When the (010) surface of KScBr4 (space group Cmmm) (21.2 Å film) is calculated with DFT-PBE, the theoretical band gap is 2.40 eV. We ran optB88-vdW on ordered Hf0.25Ti0.75N (space group C2/m) and found that its theoretical band gap is 0.00 eV. We ran HSE06@PBE on a slab cut parallel to the (110) plane of Si2N2O (about 14 Å thick, with As for the outermost N) and found that its theoretical band gap is 1.54 eV. We ran HSE06@PBE on the (0001) surface of α-Ga2O3 (space group R-3c) (6.7 Å film) and found that its theoretical band gap is 4.87 eV. In experiments on bulk Ga2O3 (α, corundum, R-3c), the band gap is 5.1 eV. We ran DFT-PBE on the (11-20) surface of In2PSb (space group R3m) (4.4 Å film) and found that its theoretical band gap is 1.44 eV. When the B2 RuHf (110) surface (13.6 Å film) is calculated with PW91+SOC, the theoretical band gap is 0.00 eV. When the (11-20) surface of InGaS3 (space group R3c) (9.5 Å film) is calculated with HSE06@PBE, the theoretical band gap is 2.01 eV. Experiment gives bulk InGaS3 (P61) a band gap of 2.73 eV (imaging spectroscopic ellipsometry). We ran DFT-r2SCAN on the FeNi (100) surface (space group C2/m) (8.3 Å film) and found that its theoretical band gap is 0.00 eV. When RbAu (space group Pm-3m) is calculated with HSEsol, the theoretical band gap is 0.45 eV. We ran DFT-HSE06 on ordered Mg0.5Zn0.5GeO3 (space group R3) and found that its theoretical band gap is 4.54 eV. We ran DFT-PBEsol on a two-dimensional structure of ordered W0.5Mo0.5SeTe (space group Pm) (2 layers) and found that its theoretical band gap is 1.13 eV. When pyrite-type CdS2 (space group Pa-3) is calculated with DFT-PBE, the theoretical band gap is 1.11 eV. When thortveitite-type Cd2As2O7 (space group C2/m) is calculated with PBE0@PBE, the theoretical band gap is 3.95 eV. We ran HSE06@PBE on InBPSb (space group P3m1) and found that its theoretical band gap is 0.88 eV. We ran WC on the GaIn2P3 (010) surface (space group Imm2) (6.1 Å film) and found that its theoretical band gap is 0.52 eV. We ran optB88-vdW on the ReNaO4 (001) surface (space group I41/a) (8.7 Å film) and found that its theoretical band gap is 3.58 eV. We ran r²SCAN+D4 on Sb2Se2Te (space group R3m) and found that its theoretical band gap is 0.31 eV. We ran DFT-PBE on W2NbSi6 (space group C2/m) and found that its theoretical band gap is 0.00 eV. We ran DFT-HSE06 on the Sn3SiGeC3 (11-20) surface (space group R3m) (3.6 Å film) and found that its theoretical band gap is 0.48 eV. When SrBa2Cl6 (space group P-62m) is calculated with GW (G₀W₀@PBE), the theoretical band gap is 6.54 eV. We ran HSE06@PBE on HfIn2SiO7 (space group Cm) and found that its theoretical band gap is 4.21 eV. We ran DFT-PBEsol on PdCu5P2As2 (space group Fmm2) and found that its theoretical band gap is 0.00 eV. We ran optB88-vdW on the ferroelectric NbLiO3 (11-20) surface (space group R3c) (10.3 Å film) and found that its theoretical band gap is 3.16 eV. Measurements on bulk NbLiO3 (R3c) find an optical gap of 3.78 eV (single crystal, indirect, non-reduced crystal, optical absorption). When a sheet of In2SbBi (space group P4mm) (4 layers) is calculated with rVV10, the theoretical band gap is 0.00 eV. We ran HSE06@PBE on the Li2HCl (10-10) surface (space group R-3m) (3.8 Å film) and found that its theoretical band gap is 4.34 eV. We ran DFT-r2SCAN on ordered Si0.5Ge2.5P4 (space group Pm) and found that its theoretical band gap is 0.00 eV. We ran r²SCAN+rVV10 on a sheet of In2TeSe (space group Cm) (2 layers) and found that its theoretical band gap is 1.32 eV. We ran HSE06@PBE on ordered Ga0.2Al0.8As0.2P0.8 (space group I-4) and found that its theoretical band gap is 2.25 eV. When the ordered HgS0.5Se0.5 (010) surface (space group Cm) (10.6 Å film) is calculated with DFT-HSE06, the theoretical band gap is 1.47 eV. We ran HSE03 on HfPbS3 (space group Pnma) and found that its theoretical band gap is 1.55 eV. When the ordered Hf0.75Ti0.25C (11-20) surface (space group R-3m) (6.4 Å film) is calculated with DFT-PBE, the theoretical band gap is 0.00 eV. We ran DFT-PBE on a sheet of InSbTe3 (space group R3m) (2 layers) (remark: doubtful: so small a gap may close between the k-points) and found that its theoretical band gap is 0.03 eV.